Calculated properties

- rhombohedral Rh4As3Te5 (space group R3): r2SCAN meta-GGA net magnetization 0.0 μB per atom
- Ba16Re6O37 (space group C2/m): r2SCAN meta-GGA net magnetization 0.0 μB per atom
- CsGaS2-mC16: r2SCAN meta-GGA net magnetization 0.0 μB per atom
- triclinic Li10SrGe6O18 (space group P1): r2SCAN meta-GGA net magnetization 0.0 μB per atom
- monoclinic lanthanum iron oxide LaFe3O6 (space group C2/m): r²SCAN+U net magnetization 0.0 μB per atom
- tetragonal calcium lanthanum thorium arsenide CaLa2ThAs4 (space group P4/mmm): r2SCAN meta-GGA net magnetization 0.0 μB per atom
- orthorhombic gallium aluminum selenide GaAlSe3 (space group Cmc21): r2SCAN meta-GGA net magnetization 0.0 μB per atom
- tetragonal Zr-Sn compound Zr2Sn (space group P4/nmm): DFT (PBE) net magnetization 0.0 μB per atom
- MnNiAl2 (space group P4/mmm): r2SCAN meta-GGA net magnetization 0.7 μB per atom [experiment: Ni0.5Mn0.5Al (alloy, Pm-3m): saturation moment per atom = 0.385 μB (4 K, vibrating sample magnetometry)]
- TiCoGe (space group P-62m): r2SCAN meta-GGA net magnetization 0.0 μB per atom
- orthorhombic NaSi2P3 (space group Cmc21): r²SCAN+rVV10 net magnetization 0.0 μB per atom
- orthorhombic CaZn4Se4S (space group Imm2): HSE06 hybrid DFT net magnetization 0.0 μB per atom
- elpasolite K2LiAlF6: r2SCAN meta-GGA net magnetization 0.0 μB per atom
- trigonal molybdenum technetium hydride Mo2TcH (space group P-3m1): DFT (PBEsol) net magnetization 0.0 μB per atom
- Ti3Ag7Ga2 (space group P4/mmm): r²SCAN+rVV10 (remark: the magnetic order is undecided) net magnetization 0.0 μB per atom
- orthorhombic arsenic pentachloride (space group Pmmn): r²SCANh net magnetization 0.0 μB per atom
- PbNbNBr4 (space group C2): r²SCAN+rVV10 net magnetization 0.0 μB per atom
- rhombohedral ordered InSe0.5S0.5 (space group R-3m): r2SCAN meta-GGA net magnetization 0.0 μB per atom
- monoclinic lithium indium tungstate (space group C2/c): r2SCAN meta-GGA net magnetization 0.0 μB per atom
- tetragonal calcium indium nitride CaInN (space group P4/nmm): r²SCAN+rVV10 net magnetization 0.0 μB per atom
- tetragonal barium calcium titanium hydride BaCa2Ti2H14 (space group I4/mmm): r2SCAN meta-GGA net magnetization 0.0 μB per atom
- cubic Li-Ca-Ga compound LiCa2Ga (space group Fm-3m): r2SCAN meta-GGA net magnetization 0.0 μB per atom
- rhombohedral ordered Mg0.5Cd1.5F3 (space group R32): r²SCAN+rVV10 net magnetization 0.0 μB per atom
- orthorhombic thallous chloride (space group Cmcm): optB86b-vdW net magnetization 0.0 μB per atom